MgSnO3 in Pnma, on the lattice of CdSnO3 / DFT-HSE06 / calculated smallest direct gap 3.165 eV
Ca3SeTe2 in P-3m1, #164 / DFT-PBEsol / calculated smallest direct gap 2.313 eV
Ca6Se3O2 in C2/m, #12, -0.5% biaxial strain parallel to (001) / DFT-HSE06 / calculated smallest direct gap 1.034 eV
Mo3S3Se2Te in Cm, #8, +1.5% biaxial strain parallel to (001) / SCAN0 / calculated smallest direct gap 2.523 eV
Al3NPAs in Imm2, #44 / r²SCAN0 / calculated smallest direct gap 2.146 eV
BaZnO2 in P3121, -2% uniaxial strain along [1-100] / r²SCAN+rVV10 / calculated smallest direct gap 2.787 eV
AlScN2 in C2/m, #12, uniaxial strain ∥ [100]: +2%, transverse dimensions constant / B3PW91 / calculated smallest direct gap 3.124 eV
Zn3Hg2Pb2Te7 in R3m, #160 / PBEsol0+SOC / calculated smallest direct gap 1.591 eV
InBr in Fm-3m / DFT-r2SCAN / calculated smallest direct gap 1.435 eV [expt.: InBr (Cmcm): smallest direct gap = 2.33 eV (2 K, polarised reflection)]
RbLi2PBr6 in R-3 / PBE0 / calculated smallest direct gap 4.401 eV
Mg2BaN2 in P-3m1, #164, external pressure of 12 GPa / r²SCAN0 / calculated smallest direct gap 3.075 eV
silver aluminum disulfide in P3m1, #156, -3% biaxial strain parallel to (0001) / PBEsol+D3(BJ) / calculated smallest direct gap 1.448 eV [expt.: unstrained AgAlS2 (I-42d): band gap = 3.13 eV (single crystal, room-temperature gap)]